CsSCN [No. 62] by LAK -> a 8.001 Å, b-axis lattice constant 6.255 Å, cell length c 8.357 Å [measured: a = 7.978, b = 6.332, c = 8.332 Å (diffraction, on the paper's own axes)]
Tl3PS4 [No. 62] by HSE06 hybrid DFT -> theoretical smallest direct band-gap energy Eg,dir 3.12 eV [measured: band gap = 2.2 eV (from P K emission and absorption edges, error 0.3 eV, X-ray emission and absorption)]